Simulation summary

Sc16Ni3Pd5 (space group R3m) was studied in r2SCAN meta-GGA, where its V/N equals 19.4 Å³/atom.

Within r²SCAN+rVV10, a (102)-oriented surface of Pb₂Sn₇Te₁₀ (space group P4/mmm, No. 123) is found to have a surface energy per unit area of 0.36 J/m².

Within r²SCAN+rVV10, RbSc₇Ta₂B₁₆O₂ (space group R-3m, No. 166) is found to have an E_hull (compound itself excluded from the hull) of 55 meV atom⁻¹ and a N(EF) of 0.15 per eV per atom.

Pb2ZnSi2O7 (space group P42/mnm) was studied in r2SCAN meta-GGA, where its static dielectric constant equals 20.6.

Within r2SCAN meta-GGA, Ca₃Bi₂Fe₂O₉ (space group Cmc2₁, No. 36) is found to have a crystal density of 5.59 g cm⁻³, an E_hull (compound itself excluded from the hull) of 44 meV atom⁻¹ and an atomization energy per atom of 5.00 eV atom⁻¹.

Within r2SCAN meta-GGA, Hf₄Si₃As₅ (space group Pmm2, No. 25) is found to have a formation energy of -0.78 eV atom⁻¹.

InSnTe₂ (space group R-3m, No. 166) was studied in r²SCAN+rVV10, where its bulk modulus K equals 48 GPa.

As measured, K2NiO2 (I4/mmm) has a volume of 20.06 Å³/atom (diffraction). Within r2SCAN meta-GGA, K₂NiO₂ (space group I4/mmm, No. 139) is found to have a V/N of 19.6 Å³/atom.

Hf2BC (space group Cmcm) was studied in r2SCAN meta-GGA, where its V/N equals 12.8 Å³/atom.

Within G0W0 from r²SCAN, before the exciton, Ca₂₆ThC₂₇Se₉ (space group P-6m2, No. 187) is found to have a theoretical G0W0 band gap without excitonic effects of 1.23 eV.

TaPd₈Cu₆ (space group P-31m, No. 162) was studied in r2SCAN meta-GGA, where its total magnetic moment per atom equals 0.00 Bohr magnetons per atom.

HfW2C2 (space group R-3m) was studied in r2SCAN meta-GGA, where its crystal density equals 15.35 g cm⁻³, its E_hull (compound itself excluded from the hull) equals 99 meV atom⁻¹, its atomization energy per atom equals 7.91 eV atom⁻¹ and its N(EF) equals 0.43 per eV per atom.

A (100)-oriented surface of Cs₂Sc₂Ti₃O₁₀ (space group C2/c, No. 15) was studied in r²SCAN+U+rVV10, where its surface energy per unit area equals 0.16 J/m².

K₂Ba₂Te₃ (space group P2₁3, No. 198) was studied in r²SCAN+rVV10, where its V/N equals 39.1 Å³/atom.

Within r²SCAN+rVV10, Mg₃Si₂B₁₄ (space group Pm, No. 6) is found to have a rigidity modulus of 96 GPa and an E-modulus of 235 GPa.

Within r²SCAN+D4, ScTe₂ (space group P-3m1, No. 164) is found to have a theoretical band gap Eg of 0.00 eV.